{"compound": "YbP (ytterbium phosphide)", "space_group": "Fm3̄m, #225", "experiment": "volume 21.39 Å³/atom (diffraction)", "method": "HSE06+D3", "mean atomic volume [Å^3/atom]": 20.5}
{"compound": "scheelite-type lithium gadolinium fluoride", "experiment": "bulk modulus 76 GPa (Birch-Murnaghan fit)", "method": "RPBE", "bulk elastic modulus [GPa]": 66}